At the GGA-PBEsol level, ordered Cd₀.₅Zn₀.₅O (space group P-4m2) (-2.4% isotropic strain within the (001) plane) shows a lowest optical phonon at the zone centre (negative if imaginary) of 85.61 cm⁻¹.
According to GGA-PBE, magnesium chloride (MgCl₂) (space group P4₂/mnm) (+1% isotropic strain within the (001) plane) has a lowest optical phonon at the zone centre (negative if imaginary) of 32.12 cm⁻¹, a mean electronic relative permittivity of 2.954, a long-wavelength refractive index (mean over directions) of 1.719 and a birefringence (extraordinary less ordinary index) of 0.012. Measurements on unstrained MgCl2 (chloromagnesite) find a refractive index of 1.675 (at 589 nm, anisotropic crystal).
According to PET-OMat-S (machine-learned potential), palladium gold cadmium silicide (Pd₂Au₃Cd₂Si₃) (space group P2/m) has a lowest optical phonon at the zone centre (negative if imaginary) of 16.14 cm⁻¹.
According to GGA-PBEsol, β-Si₃N₄ (space group P6₃/m) (uniaxially strained by +2% along [0001]) has a lowest optical phonon at the zone centre (negative if imaginary) of 169.8 cm⁻¹ and a mean electronic relative permittivity of 4.334. Measurements on unstrained Si3N4 (P63/m) find an electronic permittivity of 4.
According to PET-OMAD-S (machine-learned potential), scandium indium aluminum nitride (Sc₃InAl₂N₆) (space group P3m1) (6 GPa) has a lowest optical phonon at the zone centre (negative if imaginary) of 94.08 cm⁻¹.
At the DFT-LDA level, Hg₃S₂Te (space group P3m1) shows a lowest optical phonon at the zone centre (negative if imaginary) of 12.78 cm⁻¹.
According to Vashishta (force field), WZ InP has a lowest optical phonon at the zone centre (negative if imaginary) of 78.58 cm⁻¹.
According to PET-OMat-S (machine-learned potential), tin nitride (Sn₃N₄) (space group I-43d) has a lowest optical phonon at the zone centre (negative if imaginary) of 79.65 cm⁻¹.
At the PW91 level, ordered W₀.₅Mo₀.₅O₃ (space group P4mm) shows a lowest optical phonon at the zone centre (negative if imaginary) of -154.9 cm⁻¹.
According to GGA-PBEsol, intermetallic SrTl (space group Pm-3m) (+1.2% isotropic strain within the (001) plane) has a lowest optical phonon at the zone centre (negative if imaginary) of 88.64 cm⁻¹.
At the GGA-PBE level, HfTiO4 (space group P-4m2) shows a lowest optical phonon at the zone centre (negative if imaginary) of -133.6 cm⁻¹.
At the GGA-PBEsol level, CdMnC₂O₆ (space group R-3) shows a lowest optical phonon at the zone centre (negative if imaginary) of 113.4 cm⁻¹.
At the GGA-PBEsol level, aluminum antimonide (AlSb) (space group F-43m) (uniaxially strained by +1.5% along [001]) shows a lowest optical phonon at the zone centre (negative if imaginary) of 308.5 cm⁻¹ and a mean electronic relative permittivity of 12.06. As measured, unstrained AlSb (F-43m) has an electronic permittivity of 10.24.
At the PET-OMat-S (machine-learned potential) level, niobium molybdenum nitride (NbMoN₂) (space group P-3m1) shows a lowest optical phonon at the zone centre (negative if imaginary) of 160.7 cm⁻¹.
According to PET-OMat-S (machine-learned potential), magnesium nickel oxide (MgNiO₂) (space group R-3m) has a lowest optical phonon at the zone centre (negative if imaginary) of 225.8 cm⁻¹.
According to GGA-PBE, barium strontium hafnium oxide (BaSrHf₂O₆) (space group Fm-3m) has a lowest optical phonon at the zone centre (negative if imaginary) of -119.8 cm⁻¹.